Measurements on HfN (Fm-3m) find a Poisson's ratio of 0.28 (sound velocity). Measurements on HfN (fcc, Fm-3m) find a Young's modulus of 530 GPa. Measurements on HfN (rock salt, Fm-3m) find a shear modulus of 174 GPa. At the SevenNet-0 (machine-learned potential) level, HfN (space group F-43m) shows a GH of 32.56 GPa, a Hill-averaged Young's modulus of 92.22 GPa, an energy difference ΔE vs. the rock salt (B1) structure of 260.7 meV atom⁻¹, a ν_VRH of 0.416, a polycrystalline longitudinal elastic wave velocity vl of 4.579 km/s and a polycrystalline shear wave velocity of 1.736 km/s. At the PBE level, α-Na₂CO₃ (+4.5% biaxial strain in the (0001) plane, other dimensions held) (remark: doubtful) shows a reciprocal of the direction-averaged inverse hole effective mass of 2.500 mₑ. At the LDA level, CsPbClBr₂ (space group P4/mmm) shows an E_form of -1.65 eV/atom. According to r2SCAN, Si2CGe (space group P-4m2) has an E_form of 0.28 eV/atom. According to rev-vdW-DF2, HfPtSi (space group F4̄3m) (+2% uniaxial strain along [001]) has a computed energy band gap of 1.21 eV. According to r2SCAN+rVV10, Li₂SnN₂ (space group P3̄m1) (+2.25% shear strain between [0001] and [1-100]) has a strain energy per atom of 1.537 meV atom⁻¹ and a shear stress τ of 2.200 GPa. According to MACE-MPA-0 (machine-learned potential), ReMoO₅ (space group Cc) has a GH of 53.46 GPa and a Hill-averaged Young's modulus of 139.7 GPa. According to r2SCAN+rVV10, Cd5MnS5Se (space group P3m1) (at 0.5 GPa) has a total magnetic moment per atom of 0.42 μ_B/atom. According to PBE+D3(BJ), AuYH₄ (space group Cmmm) (at 4.5 GPa) has an atomic volume of 9.9 Å^3/atom. At the revTPSS level, Ca₂TiRuO₆ (space group Pmm2) (remark: doubtful) shows a total magnetic moment per atom of 0.07 μ_B/atom. According to PET-OMat-S (machine-learned potential), a sheet of Sb2SeTe2 (+1.2% biaxial strain in its plane) (remark: without LO-TO splitting) has a highest-frequency Γ mode without LO–TO splitting of 170 cm⁻¹. According to PET-OMat-S (machine-learned potential), LaYRh₆Ga₄ (space group P6/mmm) has a GH of 72.67 GPa, a Hill-averaged Young's modulus of 186.1 GPa, an elastic modulus C11 of 224.8 GPa, an elastic modulus C12 of 78.80 GPa, an elastic modulus C13 of 99.12 GPa and an elastic modulus C33 of 282.1 GPa. At the r2SCAN level, Sc₂Al (space group P6₃/mmc) shows an E_form of -0.39 eV/atom. At the MACE-MPA-0 (machine-learned potential) level, Fe3Co2Pt (space group P4/mmm) shows a bulk elastic modulus of 192 GPa. According to PET-OMat-S (machine-learned potential), Sb₄Ga₃BN₈ (space group Pm) has an atomic volume of 15.9 Å^3/atom. At the PBE level, VTaO₄ (space group Cmmm) (+2.4% uniaxial strain along [001]) shows a length of lattice vector a of 6.562 angstrom, a unit cell dimension b of 6.683 angstrom, a cell parameter along the c axis of 3.109 angstrom, a D_calc of 7.208 g/cc, a ⟨dNN⟩ of 2.006 angstrom and a shortest V–X distance (X in the first shell) of 2.021 angstrom. At the PBEsol level, CaMg₄Y (space group P6̄m2) shows an E_form of -0.09 eV/atom. At the r2SCAN level, Ti₃MoSi₃Ge (space group Pmm2) (+0.8% biaxial strain in the (100) plane) shows an atomic volume of 14.9 Å^3/atom. According to revPBE, HfS₂ (space group P6₃mc) (remark: doubtful: it includes the strain energy of another functional's geometry) has an energy difference ΔE with respect to the octahedral 1T phase of -3.55 meV atom⁻¹. As measured, ScN (Fm-3m) has a Debye temperature of 721 K. According to PBE, ScN (space group P6₃/mmc) (started as NiAs type) has an elastic Debye temperature θD of 783.1 K. According to vdW-DF-cx, WVO₄ (space group P2₁/c) (spins ferromagnetic) (remark: doubtful) has a lowest optical phonon frequency at Γ (imaginary shown as negative) of -177.8 cm⁻¹. At the PBE level, Y₆ScGaN₈ (space group C2/m) (-1% uniaxial strain along [001]) shows a length of lattice vector a of 22.12 angstrom, a unit cell dimension b of 3.393 angstrom, a cell parameter along the c axis of 5.871 angstrom, a D_calc of 5.760 g/cc, a ⟨dNN⟩ of 2.363 angstrom and a shortest Y–X distance (X in the first shell) of 2.370 angstrom. According to AM05, HfTiN2 (space group P-3m1) (on the lattice of HfMoN2) has a DOS at EF of 0.560 states/eV per atom and an average Fermi velocity of 4.080 10⁵ m/s. At the LAK level, a sheet of Sb2Se2Te (+1.5% biaxial strain in its plane) shows a strain energy per atom of 3.585 meV atom⁻¹ and an average in-plane stress (tensile positive) of 1.234 N/m. According to PBEsol, HfZrN₂ (space group P4/mmm) has a mean density of states in a window of roughly ±0.2 eV centred on EF of 0.310 states/eV per atom. Experimentally, Cu3Sn (Pmmn) has a formation enthalpy of -32.8 kJ/mol (orthorhombic Cu3Ti type). According to MACE-MPA-0 (machine-learned potential), ε-Cu₃Sn (space group Pmmn) has an E_form of 0.00 eV/atom. According to r2SCAN, MoCoSi (space group F4̄3m) has an atomic volume of 14.0 Å^3/atom. According to PBEsol, VPt2Si3 (space group Pmc21) (-1.2% biaxial strain in the (001) plane) has a mean density of states in a window of roughly ±0.4 eV centred on EF of 0.339 states/eV per atom, a strain energy per atom of 4.790 meV atom⁻¹ and a mean in-plane stress (negative in compression) of -4.571 GPa. At the PBEsol level, NiAl₅ (space group C2/m) (+3% biaxial strain in the (001) plane) shows an atomic volume of 15.1 Å^3/atom. According to r2SCAN, ScTaO4 (space group Cmc21) (at 10 GPa) has a computed energy band gap of 4.28 eV. According to PBEsol, SrHfO₃ (space group Pm3̄m) (at 20 GPa) has a lowest optical phonon frequency at Γ (imaginary shown as negative) of 32.16 cm⁻¹, a mean clamped-ion dielectric constant of 4.445, a long-wavelength refractive index n∞ averaged over polarisation directions of 2.108 and a double refraction (ne − no) of 0.000. At the PBEsol level, Mg3ZnF8 (space group Immm) shows an atomic volume of 11.1 Å^3/atom.